K3PCl6 [Fm-3m]
functional: MACE-MPA-0 (machine-learned potential)
mean atomic volume: 31.2 Å³ per atom

AlB2-type YB$_{2}$ [P6/mmm, #191], uniaxially strained by +0.75% along [1-100]
functional: DFT (PBEsol)
mean atomic volume: 11.9 Å³ per atom
experiment: unstrained YB2 (P6/mmm): volume 12.12 Å³/atom (diffraction)

MoZrHf$_{2}$N$_{4}$ [P2/m, #10]
functional: DFT (PBEsol)
mean atomic volume: 11.1 Å³ per atom

AlInCu$_{2}$O$_{4}$ [C2/m, #12]
functional: PET-MAD-S 1.6 (machine-learned potential)
mean atomic volume: 11.7 Å³ per atom